First-principles data

ordered CdS$_{0.5}$Te$_{0.5}$ (No. 156) by AM05 (remark: doubtful: so small a gap may close between the k-points) → computed energy gap 0.0 eV
ordered Mg$_{0.5}$Zn$_{0.5}$O (No. 160) by GW (G₀W₀@PBE) → computed energy gap 3.3 eV; vs experiment: Mg0.5Zn0.5O (alloy, P63mc): band gap = 4.5 eV (film)
HfSiO4 (Cmmm), +4.5% shear strain between [010] and [100] by DFT (PBE) → computed energy gap 2.0 eV; vs experiment: unstrained HfSiO4 (amorphous): band gap = 6.0 eV
SnReS$_4$, isolated sheet by RPBE → computed energy gap 0.0 eV
GeSc$_2$Se$_2$Te$_2$, isolated sheet by DFT (PBE) (remark: doubtful: the gap is so narrow that the bands may be crossed or inverted) → computed energy gap 0.0 eV
Ti$_6$TaVC$_4$ (No. 8), at p = 3 GPa by DFT (PBE) → computed energy gap 0.0 eV
3C-SiC (No. 216) by DFT (PBEsol) → computed energy gap 1.2 eV; vs experiment: band gap = 2.2 eV (β (cubic, diamond-type))
tetragonal BaTiO$_3$ (No. 99), uniaxially strained by +1.6% along [001] by HSE06 hybrid DFT → computed energy gap 3.2 eV; vs experiment: unstrained BaTiO3 (tetragonal, P4mm): band gap = 3.2 eV (approximate)
YInGaN3 (C2/m) by DFT (PBE) → computed energy gap 0.4 eV
MnFe3 (Cmmm) by WC → computed energy gap 0.0 eV
Hg$_4$SnSe$_4$Te (No. 160) by vdW-DF-C09 → computed energy gap 0.0 eV
ordered InSe$_{0.5}$S$_{0.5}$ (No. 160), biaxially strained by -0.75% in the (0001) plane by HSE06@PBE → computed energy gap 1.1 eV
Mo$_4$S$_3$O$_5$, isolated sheet by PBE0@PBE → computed energy gap 2.5 eV
PbCdTe2 (P3m1) by HSE03 → computed energy gap 1.2 eV
ScBCO, sheet by HSE06 hybrid DFT → computed energy gap 1.2 eV
ordered Ta$_{0.5}$Nb$_{0.5}$SSe (No. 187) by PBE+D3(BJ) → computed energy gap 0.0 eV
HfSeS (No. 164), (0001) biaxial strain, ε$_∥$ = +3%, ε$_⊥$ = 0 by PBEsol0 → computed energy gap 1.9 eV
ScGaO$_3$ (No. 155) by DFT (PBE) → computed energy gap 3.6 eV
ordered SrZr$_{0.5}$Ti$_{0.5}$O$_3$ (No. 87), uniaxially strained by -1.5% along [110] by HSE06 hybrid DFT → computed energy gap 4.2 eV
β-MoSi2 (P6222) by r²SCAN0 → computed energy gap 1.3 eV
MgCd2ZnS4 (P3m1), +1.5% biaxial strain in the (0001) plane by HSE06@PBE → computed energy gap 2.6 eV
BaAl$_2$B$_2$O$_7$ (No. 155), biaxially strained by +3% in the (0001) plane by HSE06@PBE → computed energy gap 6.3 eV; vs experiment: unstrained BaAl2B2O7 (R32): optical gap = 6.19 eV
corundum-type In2O3 (R-3c) by PW91 → computed energy gap 1.2 eV; vs experiment: optical gap = 3.08 eV (rhombohedral (corundum-type), from the matched diffraction card and hexagonal indexing, powder, UV-visible absorption)
PbHgS2 (P3m1) by HSE06 hybrid DFT → computed energy gap 1.4 eV
TaSnSe$_4$ (No. 10), uniaxially strained by +4.5% along [001] by PBE+D3(BJ) → computed energy gap 0.0 eV
Mg2P2O7 (C2/m), on the lattice of Mg2As2O7 by HSE06@PBE → computed energy gap 6.8 eV
SrMoN2 (P4/nmm), at 20 GPa by DFT (PBEsol) → computed energy gap 0.0 eV
InGaO3 (C2/m) by DFT (PBEsol) → computed energy gap 1.4 eV; vs experiment: band gap = 3.3 eV (β-Ga2O3 type, approximate)
AlGe2TaO6 (P4/mmm) by HSE06@PBE → computed energy gap 2.4 eV
WMoO6 (P21), +3% uniaxial strain along [100], other dimensions held by DFT (PBEsol) → computed energy gap 0.9 eV
Sc$_4$InAlN$_6$ (No. 12), uniaxially strained by -1% along [001] by PBE0 → computed energy gap 2.7 eV
ZrPtS$_4$ (No. 10), biaxially strained by -3% in the (100) plane by GW (G₀W₀@PBEsol) → computed energy gap 1.0 eV